DFT results

| compound | symmetry | method | result | measured |
|---|---|---|---|---|
| BaFe2O4 | Cmc21 | r2SCAN+U | maximum local magnetic moment 3.67 μB; saturation magnetization 0.00 T; ferromagnetic stabilization energy relative to the lowest competing magnetic order -313 meV per magnetic atom | ordered moment = 3.74 μB (gamma, stuffed tridymite, orthorhombic Cmc2_1, for Fe, 300 K, neutron powder diffraction) |
| Tc3MnRu3B3 | P63mc | PBEsol | net magnetic moment μ 0.0 μB/atom | - |
| Cu2MnIn2V4O16 | C2/m | r2SCAN+U | E_form -2.0 eV per atom | - |
| WBi3 | P3m1 | r2SCAN+rVV10 | signed distance to the hull of all other phases (positive above) 49 meV per atom | - |